Crystal, Space group, Case, Theory, Remark, Result, expt.
Zn4SeTe3, P-4m2, -, PET-MAD-S 1.6 (machine-learned potential), -, mean lattice thermal conductivity at 300 K 15.15 W/(m K); lattice thermal conductivity across the c axis at 300 K 15.75 W/(m K); lattice thermal conductivity along the c axis at 300 K 13.97 W/(m K); mean lattice thermal conductivity at 300 K with a single isotope of each element 15.76 W/(m K), -
AlB7N8, P3m1, -, PET-OMat-S (machine-learned potential), -, mean lattice thermal conductivity at 300 K 230.4 W/(m K); lattice thermal conductivity across the c axis at 300 K 299.9 W/(m K); lattice thermal conductivity along the c axis at 300 K 91.65 W/(m K); mean lattice thermal conductivity at 300 K with a single isotope of each element 302.1 W/(m K), -
Al2TeSe4, I4/m, external pressure of 1 GPa, PET-OMat-S (machine-learned potential), -, mean lattice thermal conductivity at 300 K 4.980 W/(m K); lattice thermal conductivity across the c axis at 300 K 4.325 W/(m K); lattice thermal conductivity along the c axis at 300 K 6.289 W/(m K); mean lattice thermal conductivity at 300 K with a single isotope of each element 5.119 W/(m K), -
ferroelectric LiNbO3, R3c, -, GGA-PBEsol, -, mean lattice thermal conductivity at 300 K 4.006 W/(m K); lattice thermal conductivity across the c axis at 300 K 3.586 W/(m K); lattice thermal conductivity along the c axis at 300 K 4.845 W/(m K); mean lattice thermal conductivity at 300 K with a single isotope of each element 4.011 W/(m K), "thermal conductivity 4.2 W/(m K) (trigonal, 298 K), thermal conductivity 4.5 W/(m K) (single crystal, in the basal plane, 300 K), thermal conductivity 4.4 W/(m K) (single crystal, along c, 300 K)"
AlB2N3, Cmc21, external pressure of 4 GPa, PET-MAD-S 1.6 (machine-learned potential), -, mean lattice thermal conductivity at 300 K 119.8 W/(m K); mean lattice thermal conductivity at 300 K with a single isotope of each element 124.8 W/(m K), -
Be2Li2PAs, P4mm, -, r²SCAN, -, mean lattice thermal conductivity at 300 K 6.827 W/(m K); lattice thermal conductivity across the c axis at 300 K 8.090 W/(m K); mean lattice thermal conductivity at 300 K with a single isotope of each element 6.864 W/(m K), -
diindium trisulfide, R-3c, -, PET-OMAD-S (machine-learned potential), -, mean lattice thermal conductivity at 300 K 3.529 W/(m K); lattice thermal conductivity across the c axis at 300 K 3.158 W/(m K); lattice thermal conductivity along the c axis at 300 K 4.270 W/(m K); mean lattice thermal conductivity at 300 K with a single isotope of each element 3.534 W/(m K), -
wurtzite boron monophosphide, -, -, PET-OMat-S+D3(BJ) (machine-learned potential), -, mean lattice thermal conductivity at 300 K 432.3 W/(m K); lattice thermal conductivity across the c axis at 300 K 459.1 W/(m K); lattice thermal conductivity along the c axis at 300 K 378.6 W/(m K); mean lattice thermal conductivity at 300 K with a single isotope of each element 475.0 W/(m K), "BP (F-43m): thermal conductivity 350 W/(m K) (300 K); BP (zincblende, F-43m): thermal conductivity 4.6 W/(cm K)"
Ga2InSb3, I-4m2, external pressure of 1 GPa, PET-MAD-S 1.6+D3(BJ) (machine-learned potential), -, mean lattice thermal conductivity at 300 K 14.09 W/(m K); lattice thermal conductivity across the c axis at 300 K 15.67 W/(m K); mean lattice thermal conductivity at 300 K with a single isotope of each element 14.25 W/(m K), -
Cu2BeSiS4, I-42m, -, PET-OMAD-S (machine-learned potential), -, mean lattice thermal conductivity at 300 K 10.31 W/(m K); lattice thermal conductivity across the c axis at 300 K 11.10 W/(m K); lattice thermal conductivity along the c axis at 300 K 8.737 W/(m K); mean lattice thermal conductivity at 300 K with a single isotope of each element 10.44 W/(m K), -
AlGaN2, P4/mmm, -1.5% uniaxial strain parallel to [100], PET-MAD-S 1.6+D3(BJ) (machine-learned potential), -, mean lattice thermal conductivity at 300 K 26.06 W/(m K); lattice thermal conductivity across the c axis at 300 K 27.93 W/(m K); lattice thermal conductivity along the c axis at 300 K 22.31 W/(m K); mean lattice thermal conductivity at 300 K with a single isotope of each element 26.27 W/(m K), -
Sc2Ti2O7, C2/m, -, PET-MAD-S 1.6 (machine-learned potential), -, mean lattice thermal conductivity at 300 K 6.320 W/(m K); mean lattice thermal conductivity at 300 K with a single isotope of each element 6.329 W/(m K), -
Zn2MgO3, Imm2, -, r²SCAN, -, mean lattice thermal conductivity at 300 K 33.22 W/(m K); mean lattice thermal conductivity at 300 K with a single isotope of each element 35.81 W/(m K), -
AlB2As3, I-4m2, external pressure of 5 GPa, PET-OMat-S (machine-learned potential), -, mean lattice thermal conductivity at 300 K 92.69 W/(m K); lattice thermal conductivity across the c axis at 300 K 110.4 W/(m K); lattice thermal conductivity along the c axis at 300 K 57.26 W/(m K); mean lattice thermal conductivity at 300 K with a single isotope of each element 94.26 W/(m K), -
Mg4ZnO5, R-3m, +0.8% biaxial strain in the (0001) plane, r²SCAN, -, mean lattice thermal conductivity at 300 K 13.13 W/(m K); lattice thermal conductivity across the c axis at 300 K 15.68 W/(m K); lattice thermal conductivity along the c axis at 300 K 8.033 W/(m K); mean lattice thermal conductivity at 300 K with a single isotope of each element 13.74 W/(m K), -
Ga5As3Sb2, I-4m2, -, PET-OMAD-S+D3(BJ) (machine-learned potential), -, mean lattice thermal conductivity at 300 K 15.08 W/(m K); lattice thermal conductivity across the c axis at 300 K 17.37 W/(m K); mean lattice thermal conductivity at 300 K with a single isotope of each element 15.29 W/(m K), -
Si3Ge4, R-3m, -, PET-OMAD-S (machine-learned potential), -, mean lattice thermal conductivity at 300 K 39.45 W/(m K); lattice thermal conductivity across the c axis at 300 K 44.58 W/(m K); lattice thermal conductivity along the c axis at 300 K 29.20 W/(m K); mean lattice thermal conductivity at 300 K with a single isotope of each element 44.92 W/(m K), -
In3AsSb2, P-4m2, -, PET-OMAD-S (machine-learned potential), -, mean lattice thermal conductivity at 300 K 7.593 W/(m K); lattice thermal conductivity across the c axis at 300 K 8.169 W/(m K); lattice thermal conductivity along the c axis at 300 K 6.441 W/(m K); mean lattice thermal conductivity at 300 K with a single isotope of each element 7.616 W/(m K), -
Si3Ge5, P-43m, -, GGA-PBEsol, -, mean lattice thermal conductivity at 300 K 59.04 W/(m K); mean lattice thermal conductivity at 300 K with a single isotope of each element 67.99 W/(m K), -
HfZnN2, P3m1, -, r²SCAN, -, mean lattice thermal conductivity at 300 K 10.03 W/(m K); lattice thermal conductivity across the c axis at 300 K 10.71 W/(m K); lattice thermal conductivity along the c axis at 300 K 8.672 W/(m K); mean lattice thermal conductivity at 300 K with a single isotope of each element 10.18 W/(m K), -
PbHfO4, P-421m, -, PET-OMAD-S (machine-learned potential), -, mean lattice thermal conductivity at 300 K 13.35 W/(m K); lattice thermal conductivity across the c axis at 300 K 12.95 W/(m K); lattice thermal conductivity along the c axis at 300 K 14.16 W/(m K); mean lattice thermal conductivity at 300 K with a single isotope of each element 13.39 W/(m K), -
6H-SiC, P63mc, +1.6% biaxial strain in the (0001) plane, PET-OMat-S (machine-learned potential), -, mean lattice thermal conductivity at 300 K 248.1 W/(m K); lattice thermal conductivity across the c axis at 300 K 276.7 W/(m K); lattice thermal conductivity along the c axis at 300 K 190.9 W/(m K); mean lattice thermal conductivity at 300 K with a single isotope of each element 273.9 W/(m K), "unstrained SiC (6H, P63mc): thermal conductivity 4.9 W/(cm K) (298 K), thermal conductivity 490 W/(m K) (single crystal, in the basal plane, 300 K, high purity), thermal conductivity 273 W/(m K) (single crystal, along c, 300 K, semi-insulating)"
AlGa2N3, P3m1, external pressure of 20 GPa, PET-MAD-S 1.6 (machine-learned potential), -, mean lattice thermal conductivity at 300 K 201.6 W/(m K); lattice thermal conductivity across the c axis at 300 K 222.3 W/(m K); lattice thermal conductivity along the c axis at 300 K 160.3 W/(m K); mean lattice thermal conductivity at 300 K with a single isotope of each element 232.7 W/(m K), -
GaIn4As2P3, R3m, -, GGA-PBEsol, doubtful, mean lattice thermal conductivity at 300 K 15.40 W/(m K); lattice thermal conductivity along the c axis at 300 K 11.42 W/(m K); mean lattice thermal conductivity at 300 K with a single isotope of each element 15.47 W/(m K), -
burnt lime, -, -, r²SCAN, -, mean lattice thermal conductivity at 300 K 30.73 W/(m K); mean lattice thermal conductivity at 300 K with a single isotope of each element 32.25 W/(m K), "thermal conductivity 14 W/(m K) (ceramic, pore-free)"
Al2O3, R3m, -1.5% biaxial strain in the (0001) plane, PET-MAD-S 1.6 (machine-learned potential), -, mean lattice thermal conductivity at 300 K 17.47 W/(m K); lattice thermal conductivity across the c axis at 300 K 16.40 W/(m K); lattice thermal conductivity along the c axis at 300 K 19.63 W/(m K); mean lattice thermal conductivity at 300 K with a single isotope of each element 17.49 W/(m K), "Al2O3 (α, corundum, R-3c): thermal conductivity 33 W/(m K) (single crystal, along c, undoped); unstrained Al2O3 (alumina): thermal conductivity 30 W/(m K) (ceramic, 298 K); unstrained Al2O3 (corundum, R-3c): thermal conductivity 0.3 W/(cm K) (in the basal plane, 298 K)"
Sc2Au2SnGe, P-4m2, -, r²SCAN, doubtful, mean lattice thermal conductivity at 300 K 9.583 W/(m K); mean lattice thermal conductivity at 300 K with a single isotope of each element 9.642 W/(m K), -
stannite copper zinc tin sulphide, -, -, GGA-PBEsol, "doubtful: differences from other cells or methods may come from unequal k-meshes, smearings or other settings", mean lattice thermal conductivity at 300 K 13.27 W/(m K); lattice thermal conductivity across the c axis at 300 K 13.75 W/(m K); lattice thermal conductivity along the c axis at 300 K 12.30 W/(m K); mean lattice thermal conductivity at 300 K with a single isotope of each element 13.56 W/(m K), "thermal conductivity 3 W/(m K) (300 K, measured total conductivity of a poor electrical conductor)"
yttrium oxytelluride, I4/mmm, external pressure of 5 GPa, PET-MAD-S 1.6 (machine-learned potential), -, mean lattice thermal conductivity at 300 K 16.82 W/(m K); lattice thermal conductivity across the c axis at 300 K 20.43 W/(m K); lattice thermal conductivity along the c axis at 300 K 9.575 W/(m K); mean lattice thermal conductivity at 300 K with a single isotope of each element 17.41 W/(m K), -
wurtzite zinc monosulfide, P63mc, under +6.75% shear between [0001] and [11-20], PET-OMat-S (machine-learned potential), -, mean lattice thermal conductivity at 300 K 28.09 W/(m K); lattice thermal conductivity across the c axis at 300 K 28.41 W/(m K); lattice thermal conductivity along the c axis at 300 K 27.44 W/(m K); mean lattice thermal conductivity at 300 K with a single isotope of each element 30.20 W/(m K), "ZnS (cubic, F-43m): thermal conductivity 27 W/(m K) (single crystal, undoped); unstrained ZnS (phase not stated): thermal conductivity 27 W/(m K) (grade ZnS(m)); unstrained ZnS (wurtzite, P63mc): thermal conductivity 27 W/(m K) (in the basal plane)"
B4P2AsSb, Amm2, external pressure of 5 GPa, PET-OMat-S (machine-learned potential), -, mean lattice thermal conductivity at 300 K 211.4 W/(m K); mean lattice thermal conductivity at 300 K with a single isotope of each element 249.1 W/(m K), -
Ti2N2O, I4/mmm, -, r²SCAN, doubtful: two programs disagree under PBEsol, mean lattice thermal conductivity at 300 K 24.02 W/(m K); lattice thermal conductivity across the c axis at 300 K 24.67 W/(m K); mean lattice thermal conductivity at 300 K with a single isotope of each element 24.18 W/(m K), -